Calculated properties

Within r2SCAN+rVV10, monoclinic Ga₇Se₁₀ (C2, #5) is found to have an atomic volume of 24.8 Å³ per atom.
Within r2SCAN, Cr11Fe2Al (P4/mmm) is found to have an atomic volume of 12.8 Å³ per atom.
trigonal Zr₇Sb₂N₆ (P3̄m1, #164) was studied in r2SCAN, where its atomic volume equals 15.2 Å³ per atom.
Within r2SCAN, hexagonal Sn₁₂Fe₁₂Mg (P6/mmm, #191) is found to have an atomic volume of 17.8 Å³ per atom.
Within HSEsol, triclinic In₈Ag₈SbTe₇S₇I (P1, #1) is found to have an atomic volume of 28.7 Å³ per atom.
Within r2SCAN+U, orthorhombic NiMg₅O₆ (Amm2, #38) is found to have an atomic volume of 11.0 Å³ per atom.
Within r2SCAN+rVV10, tetragonal SrWO₄ (strontium tungstate) (I4₁/amd, #141) is found to have an atomic volume of 16.6 Å³ per atom.
Within r2SCAN, monoclinic Al₂BeSi₃₄C₃₆ (Cm, #8) (spin-unpolarized) is found to have an atomic volume of 10.3 Å³ per atom.
sulvanite-type copper tantalum selenide was studied in r2SCAN+rVV10, where its atomic volume equals 22.1 Å³ per atom.
Mn2B (P4/nmm) was studied in r2SCAN, where its atomic volume equals 11.2 Å³ per atom. In experiments on Mn2B (I4/mcm), the volume is 9.29 Å³/atom (diffraction).
Within r2SCAN, monoclinic TiCuLaSrO₆ (P2/c, #13) is found to have an atomic volume of 11.8 Å³ per atom.
HgZn4S5 (I-4) was studied in r2SCAN, where its atomic volume equals 20.7 Å³ per atom.
monoclinic V₁₆Nb₁₇Ge₁₅ (Cm, #8) was studied in r2SCAN, where its atomic volume equals 15.5 Å³ per atom.
Ti3Ni2Si (Fd-3m) was studied in PBEsol, where its atomic volume equals 13.4 Å³ per atom.
monoclinic HgBa₂TeO₆ (C2/m, #12) was studied in r2SCAN, where its atomic volume equals 15.4 Å³ per atom.
Within r2SCAN, monoclinic InBaF₅ (P2₁/c, #14) is found to have an atomic volume of 16.2 Å³ per atom.
tetragonal BePb₂Si₂O₇ (P4̄2₁m, #113) was studied in r2SCAN, where its atomic volume equals 13.0 Å³ per atom.
Within r2SCAN, tetragonal Ru₅Ta₄Sr (P4/mmm, #123) is found to have an atomic volume of 17.3 Å³ per atom.
Within r2SCAN, Ca3SnTe5 (I-4m2) is found to have an atomic volume of 35.8 Å³ per atom.
Within r2SCAN, hexagonal Ir₃Ba₂O₉ (P6̄2c, #190) is found to have an atomic volume of 15.6 Å³ per atom.
monoclinic ordered GeSe₀.₂S₀.₈ (Cm, #8) was studied in r2SCAN, where its atomic volume equals 26.7 Å³ per atom.
tetragonal Sc₄Ge₂C (I4/mmm, #139) was studied in PBEsol, where its atomic volume equals 18.5 Å³ per atom.
triclinic AlGaZnTeSe₃ (P1, #1) was studied in r2SCAN+rVV10, where its atomic volume equals 25.4 Å³ per atom.
Within HSE06, hexagonal ordered In₀.₅Al₀.₅Te (P6₃mc, #186) is found to have an atomic volume of 36.4 Å³ per atom.
Within r2SCAN+rVV10, rhombohedral Sb₂TeSe₂ (R3̄m, #166) is found to have an atomic volume of 28.9 Å³ per atom. As measured, Sb2TeSe2 (R3m) has a volume of 28.79 Å³/atom (diffraction).
Within r2SCAN+rVV10, monoclinic Ag₆Ba₅C₃₂ (C2/m, #12) is found to have an atomic volume of 14.5 Å³ per atom.
Within r2SCAN, Os3Ir7Al11 (Cmmm) is found to have an atomic volume of 13.4 Å³ per atom.
MgW6O12 (R-3) was studied in r2SCAN, where its atomic volume equals 11.9 Å³ per atom.
Pb2Ir2O7 (Fd-3m) was studied in r2SCAN, where its atomic volume equals 12.3 Å³ per atom.
Within r2SCAN, BaHf6N9 (P-31m) is found to have an atomic volume of 15.7 Å³ per atom.
triclinic Cu₃Si₄O₁₂H₂ (P1̄, #2) was studied in r2SCAN+U+rVV10, where its atomic volume equals 10.7 Å³ per atom.
Within r2SCAN, triclinic Ag₃NaGe₂O₆ (P1, #1) is found to have an atomic volume of 14.5 Å³ per atom.